Simulation summary

FeCo2PtAl8 (P4/mmm), at 4 GPa / RPBE / density of states within about 0.4 eV of the Fermi energy 0.579 states/eV per atom
rhombohedral InGaSe2 (R3m), using the InGaS2 cell parameters / HSE06@PBE / computed bandgap 1.29 eV
cubic Co3Fe (Pm-3m) / DFT (PBE) (remark: doubtful) / mean carrier speed at the Fermi energy 3.012 10⁵ m/s
GaInAsBi (Pmm2) / DFT (PBEsol) (remark: doubtful) / density of states within about 0.2 eV of the Fermi energy 0.086 states/eV per atom
rocksalt cadmium telluride (Fm-3m) / optB88-vdW / volume per atom 28.7 Å³ per atom [measured: CdTe (F-43m): volume 34.01 Å³/atom (diffraction)]
YAg2 (I4/mmm), +0.75% shear strain between [110] and [001] / DFT (PBE) / density of states within about 0.2 eV of the Fermi energy 0.428 states/eV per atom / mean carrier speed at the Fermi energy 5.566 10⁵ m/s / elastic strain energy 0.104 meV atom⁻¹ / shearing stress 0.215 GPa
Al2PAs (P3m1), at 2 GPa / GW (G0W0 from PBEsol) / computed bandgap 2.25 eV
monoclinic TiZrSe2Te2 (Pm) / PBE+D3(BJ) / D_calc 6.186 g/cm³ / average nearest-neighbor distance 2.651 angstrom / a-axis lattice constant 6.270 angstrom / unit-cell edge length b 3.682 angstrom / c-axis lattice parameter 6.420 angstrom / conventional unit-cell parameter β 90.26 degrees
Al4Se3Te3 (P2/m) / PBE+D3(BJ) / minimum first-shell distance around Se 2.447 angstrom / distance from Se to its farthest first-shell neighbor 2.840 angstrom
monoclinic W3Ti4MoSi8 (Pm), +0.8% isotropic strain within the (010) plane / rev-vdW-DF2 / density of states within about 0.4 eV of the Fermi energy 0.652 states/eV per atom
tetragonal LaB5C (P4mm) / DFT (PBEsol) / volume per atom 9.8 Å³ per atom
Li2TaNbO6 (Amm2), -0.75% biaxial strain in the (100) plane / DFT (PBE) / computed Eg (direct) 3.467 eV
AlB4N3As2 (Cm) / DFT (LDA) (remark: doubtful) / electron effective mass m* 0.55 m_0
cubic PdRh3 (Pm-3m) / DFT (PBE) / density of states within about 0.2 eV of the Fermi energy 1.971 states/eV per atom
monoclinic PdPt2NiSi4 (Pm), applied [001]–[100] shear of +4.5% / DFT (r2SCAN) / density of states within about 0.2 eV of the Fermi energy 0.260 states/eV per atom / elastic strain energy 10.08 meV atom⁻¹ / shearing stress 5.041 GPa
tetragonal LiAuPbN2 (P-4m2) / DFT (PBEsol) / density of states within about 0.2 eV of the Fermi energy 0.296 states/eV per atom